Lattice constant c: theory against experiment

CeCuSn (P63/mmc)
- calculated, GGA-PBEsol: 7.571 Å
- expt.: 7.937 Å (295 K, Guinier X-ray powder diffraction)
- expt.: 7.865 Å (diffraction)

LaFe2Si2 (I4/mmm)
- calculated, GGA-PBEsol: 9.786 Å
- calculated, GGA-PBE: 9.921 Å
- expt.: 10.14 Å (X-ray diffraction)
- expt.: 10.163 Å (powder X-ray diffraction)

LiSrVF6 (P-31c)
- calculated, PBE+U: 10.55 Å
- expt.: 10.39 Å (LiCaAlF6 type)

CaIn2 (P63/mmc)
- calculated, GGA-PBE: 7.809 Å
- calculated, GGA-PBEsol: 7.632 Å
- calculated, r²SCAN: 7.811 Å
- expt.: 7.75 Å (CaIn2 type)